Calculated properties

Formula & Symmetry & System & Functional & Remark & Result & observed \\
\hline
intermetallic NbFe4Co & F-43m, No. 216 & - & PET-OMat-S (machine-learned potential) & - & frequency of the lowest Γ-point optical mode (negative values denote imaginary frequencies) 125.1 cm-1 & - \\
Ga4Al3Sb2As5 & Imm2 & - & PBEsol & - & CBM effective mass 0.04 mₑ & - \\
strontium palladium bromide SrPdBr6 & R-3, No. 148 & - & HSE06 & - & calculated direct gap Eg,dir 1.934 eV; modulus of rigidity (Hill average) 8.24 GPa; polycrystalline Young's modulus (Hill) 21.69 GPa; elastic constant C11 29.23 GPa; elastic constant C12 10.98 GPa; elastic constant C13 15.50 GPa & - \\
C8H8N18O8 & P-1 & -1% biaxial strain in the (001) plane & rVV10 & - & calculated electronic band gap 1.50 eV & - \\
Hf2Ir3CuSi4 & P-4m2 & - & LAK & - & DOS within ~0.2 eV of EF 0.510 states/eV per atom & - \\
SrMg2O3 & Immm & on the lattice of BaMg2O3 & PBEsol & - & hole effective mass (harmonic mean over directions) 0.862 mₑ & - \\
K2BaGeSSe3 & P1, No. 1 & with the lattice vectors of BaAg2GeSSe3 & GW (G0W0 from r²SCAN) & - & calculated direct gap Eg,dir 3.060 eV & - \\
francium silver sulfide FrAg3S2 & P-3m1, No. 164 & - & PBEsol & - & frequency of the lowest Γ-point optical mode (negative values denote imaginary frequencies) 40.46 cm-1; direction-averaged optical dielectric constant 4.907; direction-averaged n(0) 2.215; linear birefringence (e-ray index minus o-ray index) -0.399 & - \\
intermetallic Mo2Ru7Co3 & Pm, No. 6 & shear strain of +4.5% between the [100] and [010] directions & PBEsol & - & net magnetic moment μ 0.03 μ_B/atom & - \\
C12H12O4 & C2/m, No. 12 & under 3 GPa & r²SCAN+D4 & - & average volume per atom 7.5 Å³/atom & C12H12O4 (C2/m) at ambient pressure: volume = 9.20 Å³/atom (293 K, diffraction) \\
intermetallic Ta3NbCo8Ga4 & Pm-3m, No. 221 & FM state & r2SCAN & - & DOS within ~0.4 eV of EF 0.231 states/eV per atom; DOS spin polarization near EF 90.05 %; max. atomic spin moment ms 1.131 μ_B & - \\
zirconium titanium arsenide Zr3TiAs4 & P3m1, No. 156 & - & LDA+SOC & - & DOS within ~0.2 eV of EF 0.365 states/eV per atom & - \\
Ge7Si & P-43m, No. 215 & - & LDA & - & modulus of rigidity (Hill average) 56.97 GPa; polycrystalline Young's modulus (Hill) 136.8 GPa; elastic constant C11 133.2 GPa; elastic constant C12 47.65 GPa; elastic constant C44 69.02 GPa; ν_VRH 0.201 & - \\
magnesium lead tin telluride Mg2PbSnTe4 & P2/m, No. 10 & - & PBEsol & without LO-TO splitting & top zone-centre optical mode 200 cm-1 & - \\
AlInPSb & P-4m2, No. 115 & - & mBEEF & - & hole effective mass (harmonic mean over directions) 0.190 mₑ & - \\
W2NbS3Te3 & Cm, No. 8 & +2.4% (100) biaxial strain, out-of-plane dimension fixed & rVV10 & - & DOS within ~0.2 eV of EF 0.391 states/eV per atom; strain energy per atom 10.41 meV atom⁻¹; average in-plane normal stress (+ tensile, − compressive) 2.851 GPa & - \\